DFT results

Task: estimate the PET-MAD-S 1.6 (machine-learned potential) result for Ca$_3$LaRh$_4$Sn$_8$ [Cm, #8] (at 1 GPa).
Answer: cell volume per atom 22.2 A^3/atom

Q: What does r²SCAN give for Ta$_8$Ru$_3$Zn [P4/mmm, #123] (at 8 GPa)?
A: The cell volume per atom is 16.0 A^3/atom.

Task: estimate the PET-MAD-S 1.6 (machine-learned potential) result for Nb5Ge3 [I4/mcm] (+1% biaxial strain in the (100) plane).
Answer: cell volume per atom 17.1 A^3/atom

Task: estimate the r²SCAN result for CuNi5Mn2 [I4/mmm].
Answer: cell volume per atom 11.3 A^3/atom

Task: estimate the MACE-MPA-0 (machine-learned potential) result for Fe$_5$InAl$_4$ [P4/mmm, #123].
Answer: cell volume per atom 12.8 A^3/atom

Task: estimate the PET-MAD-S 1.6 (machine-learned potential) result for CaAu$_5$Si$_2$ [Immm, #71] (uniaxially strained by +1% along [010]).
Answer: cell volume per atom 19.1 A^3/atom

Task: estimate the SOGGA11 result for V2Co3Cu [Amm2].
Answer: cell volume per atom 12.4 A^3/atom

Task: estimate the PBEsol result for LaCu$_2$AsP [Cmcm, #63].
Answer: cell volume per atom 17.3 A^3/atom

Q: What does BEEF-vdW give for Ni$_3$CuO [Pm$\bar{3}$m, #221]?
A: The cell volume per atom is 11.1 A^3/atom.

Q: What does GFN1-xTB (tight binding) give for Ti$_8$InC$_4$ [I4/m, #87]?
A: The cell volume per atom is 12.0 A^3/atom.

Task: estimate the rVV10 result for C$_{12}$H$_{12}$N$_2$O$_2$ [P$\bar{1}$, #2] (at 3 GPa).
Answer: cell volume per atom 7.9 A^3/atom

Task: estimate the r²SCAN+rVV10 result for Mo$_4$SSe$_3$Te$_4$ [Cm, #8].
Answer: cell volume per atom 23.0 A^3/atom

Q: What does PBEsol give for Ni2AuZn [P4/mmm] (at 2.5 GPa)?
A: The cell volume per atom is 12.5 A^3/atom.

Q: What does r²SCAN+rVV10 give for HgMg$_2$S$_3$ [P3m1, #156]?
A: The cell volume per atom is 23.5 A^3/atom.

Task: estimate the r²SCAN+SOC result for Nb$_4$Ag [I4/m, #87].
Answer: cell volume per atom 18.1 A^3/atom

Task: estimate the r²SCAN result for TiRh$_2$Al$_5$ [Cm, #8] (uniaxially strained by -1.6% along [001]).
Answer: cell volume per atom 14.7 A^3/atom

Q: What does HSE06 give for Ti2FePdSb2 [I-42d]?
A: The cell volume per atom is 17.8 A^3/atom.

Q: What does r²SCAN give for Na$_2$HCl [P4/mmm, #123]?
A: The cell volume per atom is 19.4 A^3/atom.

Task: estimate the LDA result for Pd6Si [P4/mmm] (at 2 GPa).
Answer: cell volume per atom 14.2 A^3/atom

Task: estimate the rVV10 result for C$_4$H$_6$I$_2$N$_2$Zn [Cmcm, #63].
Answer: cell volume per atom 16.8 A^3/atom
Measurements on it find a volume of 17.37 Å³/atom (220 K, diffraction).

Q: What does SevenNet-l3i5 (machine-learned potential) give for Ti$_3$Pt$_3$Ge$_2$Si [Imm2, #44]?
A: The cell volume per atom is 17.6 A^3/atom.

Task: estimate the PBEsol result for Fe$_2$Ga$_3$ [P$\bar{3}$m1, #164].
Answer: cell volume per atom 14.1 A^3/atom

Q: What does r²SCAN+D3(BJ) give for Sn$_2$PtS$_3$Se$_3$ [P3m1, #156] (at 3 GPa)?
A: The cell volume per atom is 21.3 A^3/atom.

Task: estimate the PBEsol result for SnGeSi6 [C2] (I-4 order).
Answer: cell volume per atom 21.9 A^3/atom